Calculated properties

RPBE predicts that cubic CsO4Cl (F-43m) (+3.6% (111) biaxial strain) has a mean atomic volume of 26.2 Å³ per atom. Experimentally, unstrained CsO4Cl (F-43m) has a volume of 21.01 Å³/atom (diffraction).
PBE gives Ga2NP (P3m1) (+3% (0001) biaxial strain) a mean atomic volume of 16.9 Å³ per atom.
LDA gives In5AlN6 (P31m) a mean atomic volume of 14.1 Å³ per atom.
CHGNet 0.3.0 (machine-learned potential) gives Zr3TaAl2C2 (P3m1) (uniaxially strained by +0.75% along [0001]) a mean atomic volume of 16.6 Å³ per atom.
PBEsol gives TaTiC2 (P4/mmm) (at a pressure of 10 GPa) a mean atomic volume of 10.2 Å³ per atom.
r2SCAN gives zinc-blende indium phosphide (F-43m) a mean atomic volume of 25.7 Å³ per atom. As measured, it has a volume of 25.27 Å³/atom (diffraction).
PBE gives InBAsBi (R3m) a mean atomic volume of 25.4 Å³ per atom.
GFN1-xTB (tight binding) gives Ti9Nb (P-6m2) (at 5 GPa) a mean atomic volume of 16.7 Å³ per atom.
PBEsol predicts that ZrNb2CN2 (I4/mmm) has a mean atomic volume of 11.2 Å³ per atom.
PET-OMat-S (machine-learned potential) gives MgCdTe2 (R3m) (+0.75% (0001) biaxial strain) a mean atomic volume of 35.7 Å³ per atom.
r2SCAN gives wurtzite zinc selenide (P6_3mc) a mean atomic volume of 22.7 Å³ per atom. Measurements on it find a volume of 22.39 Å³/atom (diffraction).
PBE predicts that GaAlNP (R3m) (at a pressure of 10 GPa) has a mean atomic volume of 14.7 Å³ per atom.
PBEsol predicts that monoclinic KO3Cl (P21/m) has a mean atomic volume of 17.3 Å³ per atom. In experiments on KO3Cl (P21/m), the volume is 17.05 Å³/atom (diffraction).
PBEsol gives MgAg2In (Fm-3m) (uniaxially strained by -1.5% along [111]) a mean atomic volume of 18.1 Å³ per atom.
rev-vdW-DF2 predicts that CdCl2-type NiCl2 (R-3m) (+2% biaxial strain in the (0001) plane) has a mean atomic volume of 19.9 Å³ per atom. When unstrained NiCl2 (R-3m) is measured, the volume is 20.31 Å³/atom (diffraction).
r2SCAN predicts that cubic perovskite lead zirconate has a mean atomic volume of 14.4 Å³ per atom. In the lab, PbZrO3 (Pbam) shows a volume of 14.27 Å³/atom (100 K, diffraction).